Calculated properties

With PBE, we obtain for cubic BiKO₆Ti₂ (space group #225) (pressurized to 8 GPa) a V/N of 11.6 A^3/atom. Calculations on SrO2 (space group I4/mmm) with PBEsol yield a V/N of 13.7 A^3/atom. When it is measured, the volume is 13.76 Å³/atom (diffraction). With SevenNet-l3i5 (machine-learned potential), we obtain for hexagonal Fe₆Ge₃LuSi₃ (space group #187) (under uniaxial strain of +2.4% in the [0001] direction) a V/N of 13.4 A^3/atom. Calculations on tetragonal CsI₆RbSr₂ (space group #123) with PBEsol yield a V/N of 50.9 A^3/atom. Calculations on monoclinic Ba₂LaNbO₆ (space group #12) with SevenNet-0 (machine-learned potential) yield a V/N of 16.7 A^3/atom. As measured, it has a volume of 15.61 Å³/atom (300 K, diffraction). With PW91, we obtain for Heusler VMn2Al (space group Fm-3m) (remark: doubtful) a V/N of 12.3 A^3/atom. With PBEsol, we obtain for orthorhombic Cu₃MgO₄ (space group #38) (remark: doubtful) a V/N of 11.9 A^3/atom. Calculations on indium(III) arsenide with PET-MAD-S 1.6 (machine-learned potential) yield a V/N of 28.4 A^3/atom. Experiment gives it a volume of 27.79 Å³/atom (diffraction).